Calculations on Zr4Cu (space group I4/mmm) with GGA-PBEsol (remark: without LO-TO splitting) yield an ω_max(Γ) of 205 cm⁻¹. Calculations on ordered ZnS0.8Te0.2 (space group P3m1) (-2% uniaxial strain along [1-100]) with Stillinger-Weber (force field) (remark: without LO-TO splitting) yield an ω_max(Γ) of 458 cm⁻¹. When CSi (3C (zinc blende), F-43m) at ambient pressure is measured, the highest zone-centre phonon is 797.5 cm⁻¹ (292 K, FTIR reflectance). With rev-vdW-DF2, we obtain for CSi (space group Cmmm) (at 3 GPa) (remark: doubtful: the k-mesh, or the interpolation on it, may be too coarse; without LO-TO splitting) an ω_max(Γ) of 1428 cm⁻¹. Calculations on TiV2MoN4 (space group P3m1) with GGA-PBEsol (remark: without LO-TO splitting) yield an ω_max(Γ) of 655 cm⁻¹. Calculations on MoN6Ti4Zr (space group P3m1) with GGA-PBEsol (remark: without LO-TO splitting) yield an ω_max(Γ) of 597 cm⁻¹. With PET-OMat-S (machine-learned potential), we obtain for GePb5Sn2 (space group Pm) (+4.5% biaxial strain in the (001) plane, other dimensions held) (remark: without LO-TO splitting) an ω_max(Γ) of 143 cm⁻¹. Calculations on AsCaIMg (space group R-3m) with PET-OMat-S+D3(BJ) (machine-learned potential) (remark: without LO-TO splitting) yield an ω_max(Γ) of 293 cm⁻¹. Calculations on GeMn3 (space group Fm-3m) with MACE-MPA-0 (machine-learned potential) (remark: without LO-TO splitting) yield an ω_max(Γ) of 235 cm⁻¹. Calculations on ZnGa2SeSTe2 (space group P1) (-3% biaxial strain in the (100) plane, other dimensions held) with r²SCAN (remark: without LO-TO splitting) yield an ω_max(Γ) of 341 cm⁻¹. Calculations on PbVZr (space group I4/mmm) with GGA-PBEsol (remark: without LO-TO splitting) yield an ω_max(Γ) of 262 cm⁻¹. With EAM (force field), we obtain for hcp Au (space group P63/mmc) (-0.5% uniaxial strain along [11-20]) (remark: without LO-TO splitting) an ω_max(Γ) of 128 cm⁻¹. Calculations on beta-OPb (space group Pbcm) (-1% biaxial strain in the (100) plane) with rVV10 (remark: without LO-TO splitting) yield an ω_max(Γ) of 391 cm⁻¹. Calculations on Hf2Ta3VC6 (space group P-3m1) with SevenNet-l3i5 (machine-learned potential) (remark: without LO-TO splitting) yield an ω_max(Γ) of 710 cm⁻¹. With r²SCAN, we obtain for CF2La2 (space group P-3m1) (remark: without LO-TO splitting) an ω_max(Γ) of 470 cm⁻¹. Calculations on CaZnP (space group C2/m) (+3% uniaxial strain along [010], other dimensions held) with r²SCAN (remark: without LO-TO splitting) yield an ω_max(Γ) of 282 cm⁻¹. Calculations on PdAg2 (space group P-3m1) with SevenNet-0 (machine-learned potential) (remark: without LO-TO splitting) yield an ω_max(Γ) of 148 cm⁻¹. Calculations on GeO6SiSn2 (space group R3) with rVV10 (remark: without LO-TO splitting) yield an ω_max(Γ) of 708 cm⁻¹. With GGA-PBEsol, we obtain for CuMgSc (space group I4mm) (remark: without LO-TO splitting) an ω_max(Γ) of 254 cm⁻¹. With vdW-DF-cx, we obtain for O (space group Cmcm) (remark: without LO-TO splitting) an ω_max(Γ) of 1523 cm⁻¹. Calculations on NbZn (space group P4/mmm) with GGA-PBEsol (remark: without LO-TO splitting) yield an ω_max(Γ) of 253 cm⁻¹. Calculations on CdSeTe4Zn4 (space group R3m) with GGA-PBEsol (remark: without LO-TO splitting) yield an ω_max(Γ) of 219 cm⁻¹. Experiment gives unstrained Mg2O4Si (spinel, Fd-3m) a highest zone-centre phonon of 837 cm⁻¹ (powder, micro-Raman). With GGA-PBEsol, we obtain for Mg2O4Si (space group P-3m1) (+1.2% uniaxial strain along [1-100]) (remark: without LO-TO splitting) an ω_max(Γ) of 955 cm⁻¹. With MACE-MPA-0 (machine-learned potential), we obtain for NaPZn (space group P63/mmc) (remark: without LO-TO splitting) an ω_max(Γ) of 311 cm⁻¹. With GGA-PBEsol, we obtain for CaO4Ru (space group I41/a) (+1% biaxial strain in the (001) plane, other dimensions held) (remark: without LO-TO splitting) an ω_max(Γ) of 814 cm⁻¹.